How well do first-principles methods describe Ba3Dy2P4S16 (Pbcn)?

Volume: calculated: PBE+D3 24.19 Å³/atom; revPBE 27.3 Å³/atom; optB86b-vdW 24.46 Å³/atom; PBE0 25.49 Å³/atom; LDA 23.07 Å³/atom; PBEsol 24.1 Å³/atom; HSEsol 24.34 Å³/atom; r2SCAN0 25.22 Å³/atom; HSE06 25.56 Å³/atom; r²SCAN 25.33 Å³/atom; rev-vdW-DF2 24.53 Å³/atom; PBE 25.86 Å³/atom; SCAN 25.1 Å³/atom; RPBE 27.79 Å³/atom | expt.: 24.72 Å³/atom (293 K, diffraction)